First-principles data

r2SCAN+U predicts that V5O12 (No. 44) has a V/N of 11.6 Å³ per atom.

r2SCAN+U predicts that Li2Mn3NbO8 (No. 12) has a density ρ of 4.33 g/cm^3 and an energy relative to competing phases of 61 meV per atom.

GGA-PBE predicts that LiNi2P2 (No. 139) has a V/N of 13.1 Å³ per atom. In the lab, it shows a volume of 13.04 Å³/atom (diffraction).

HSE06 hybrid DFT predicts that Pb2BiSbO6 (No. 146) has a calculated Eg (direct) of 3.54 eV.

r2SCAN meta-GGA gives LiTl(CO3)2 (No. 148) a net magnetization of 0.00 μ_B/atom.

r2SCAN meta-GGA predicts that NaLiCrAs (P4/nmm) has a ΔEf of -0.31 eV/atom.

r2SCAN+rVV10 predicts that CsMnSbSe3 (No. 36) has a net magnetization of 0.00 μ_B/atom.

r2SCAN+rVV10 gives BaMnAsF (No. 129) a V/N of 21.5 Å³ per atom.

r2SCAN meta-GGA gives Mg2CO4 (No. 227) a density ρ of 3.67 g/cm^3, an energy relative to competing phases of 546 meV per atom and an atomisation energy per atom of 5.08 eV/atom.

BEEF-vdW against the same mixture predicts that HfNbSe4 (No. 160) (compare: mixture) has a BEEF-vdW energy relative to the mixture of competing phases of 34 meV per atom.

HSE06 hybrid DFT predicts that LuAsO3 (No. 11) has a V/N of 12.3 Å³ per atom.

r2SCAN meta-GGA predicts that YbZnSn (P63mc) has a bulk modulus B of 59 GPa.

r2SCAN meta-GGA predicts that SrPd2Sb2 (No. 129) has a net magnetization of 0.00 μ_B/atom.

HSEsol predicts that Li2CdSnSe4 (No. 31) has a ΔEf of -0.90 eV/atom.

vdW-DF-cx gives PoSe2 (No. 164) a calculated monolayer Eg,dir − Eg of 0.40 eV, an isolated-layer ionization energy IE (work function if metallic) of 6.08 eV, a vacuum-level shift from one side of a freestanding layer to the other of 0.00 eV, a calculated band gap increase from bulk to freestanding monolayer of 0.78 eV and a total magnetic moment per area of an isolated single layer of 0 μB per nm².

GGA-PBE gives MgNiP (No. 62) a V/N of 13.8 Å³ per atom.

r2SCAN meta-GGA predicts that K3Mg4Se4Br3 (No. 26) has a V/N of 30.0 Å³ per atom.

GGA-PBE gives BaMgGe (Pnma) a ΔEf of -0.51 eV/atom.

r2SCAN+rVV10 predicts that Rb2CuAuCl6 (No. 139) has a net magnetization of 0.00 μ_B/atom.

r2SCAN+rVV10 predicts that V2PO4N (No. 9) has a density ρ of 4.03 g/cm^3 and an atomisation energy per atom of 5.94 eV/atom.

r2SCAN meta-GGA predicts that CoNi3Pt4 (No. 166) has a density ρ of 15.71 g/cm^3, an energy relative to competing phases of 33 meV per atom, an atomisation energy per atom of 5.28 eV/atom and an electronic DOS g(EF) of 0.57 per eV per atom.

r2SCAN meta-GGA gives Li5Mg3MoO8F (No. 1) a ΔEf of -2.56 eV/atom.

DD-r2SCANH predicts that BeP2O6 (No. 5) has a DD-r²SCANH direct–fundamental gap difference Eg,dir − Eg of 0.30 eV.

r2SCAN meta-GGA predicts that FeOsCl8 (Cmcm) has a r²SCAN-calculated μ_0M_s of 0.00 T.